Simulation summary

According to PBEsol, InAlSb2 in P3m1 (-0.75% uniaxial strain along [11-20]) has an average volume per atom of 31.7 Å³/atom. According to PBEsol, Rb3TaNb2O9 in Cm has a formation energy per atom of -2.61 eV/atom. According to PBE, Ti3GeO8 in P4/mmm has a ρ of 5.054 g cm⁻³, an average nearest-neighbor distance of 2.090 Å, a lattice constant a of 3.421 Å, a c of 9.664 Å and a ⟨d⟩ from the Ti site to its 8 NNs of 2.095 Å. According to r2SCAN, VNbS4 in P2/m has a calculated bandgap of 0.00 eV. According to PET-OMAD-S (machine-learned potential), CuCoTiO4 in Imma (biaxial ε_∥ = -1%, (001) plane) has an average volume per atom of 9.8 Å³/atom. At the PET-MAD-S 1.6 (machine-learned potential) level, W2MoO9 in Cmmm (ε_[010] = +2%, uniaxial) shows an average volume per atom of 15.1 Å³/atom. According to r²SCAN+rVV10, MgCdSc4O8 in F-43m (remark: doubtful: it includes the strain energy of another functional's geometry) has a formation energy per atom of -3.41 eV/atom. According to PBE, Li5GeP3 in C2/c has an average volume per atom of 16.7 Å³/atom. At the PBE level, PdCo2PtGe2 in P-6m2 shows a net magnetic moment μ of 0.43 Bohr magnetons per atom. According to MACE-MPA-0 (machine-learned potential), Al2InGaO6 in P-3m1 (+1.6% biaxial strain in the (0001) plane) has an average volume per atom of 10.7 Å³/atom. According to PBEsol, CdMg2ZnO4 in Amm2 (biaxial ε_∥ = -1.2%, (001) plane) has a total energy per atom referenced to zero strain of 2.247 meV atom⁻¹ and an average in-plane stress (tensile positive) of -2.154 GPa. As measured, unstrained BP (F-43m) has a volume of 11.77 Å³/atom (diffraction). According to GFN1-xTB (tight binding), zincblende boron phosphide (ε_[110] = -3%, uniaxial) has an average volume per atom of 11.7 Å³/atom. At the PBE level, Fe3TlTe3 in P6_3/m (+2.4% strain along the [0001] axis, no transverse cell relaxation) shows a N(E) within ~0.4 eV of E_F of 0.641 states/eV per atom, a spin polarization near E_F of 36.13 %, a highest spin magnetic moment among all atomic sites of 2.194 Bohr magnetons, a total energy per atom referenced to zero strain of 2.706 meV atom⁻¹ and an axial stress under uniaxial loading (tensile positive) of 1.716 GPa. At the optB88-vdW level, WMoP2Br2 in P-6m2 (under an applied pressure of 1 GPa) shows a N(E) within ~0.2 eV of E_F of 0.973 states/eV per atom. According to PBE+D3(BJ), GeC7 in P-43m has an electron band mass of 0.44 m0. At the PET-OMat-S+D3(BJ) (machine-learned potential) level, Al4TeSe2S in P3m1 shows a formation energy per atom of -0.58 eV/atom. At the PBE level, CoP4 (cobalt tetraphosphide) in Immm (under an applied pressure of 12 GPa) shows a N(E) within ~0.2 eV of E_F of 0.472 states/eV per atom. At the MACE-MPA-0 (machine-learned potential) level, CoMnCTe in Pmn2_1 shows a formation energy per atom of 0.20 eV/atom. According to PBEsol, TaAl12 in Im-3 has an average volume per atom of 17.0 Å³/atom. According to r²SCAN+D3(BJ), Mo4S4SeTe3 in Pm (biaxial ε_∥ = +0.5%, (001) plane) has a lattice constant a of 5.723 Å, a unit cell dimension b of 3.331 Å, a c of 13.61 Å, a ρ of 6.233 g cm⁻³, an average nearest-neighbor distance of 2.488 Å and a d_min(Se–first shell) of 2.543 Å. At the LDA level, InGaSe2 in R3m (remark: doubtful: the gap is so narrow that the bands may be inverted) shows a hole effective mass (harmonic mean over directions) of 0.080 m0. At the PBE level, BaSrPt10 in P6/mmm shows a lattice constant a of 5.537 Å, a c of 8.767 Å, a ρ of 15.52 g cm⁻³, an average nearest-neighbor distance of 2.789 Å, a d_min(Ba–first shell) of 3.197 Å and a longest Ba–neighbour distance in the first coordination sphere of 3.537 Å. When Pb0.5Sr0.5TiO3 (alloy) is measured, the optical gap is 3.55 eV (film). According to LDA, PbSrTi2O6 in Fm-3m has a calculated bandgap of 1.86 eV. According to PET-OMat-S (machine-learned potential), Sc2InAl3N6 in Cm has a lowest zone-centre optic mode frequency (negative when imaginary) of 100.9 cm⁻¹.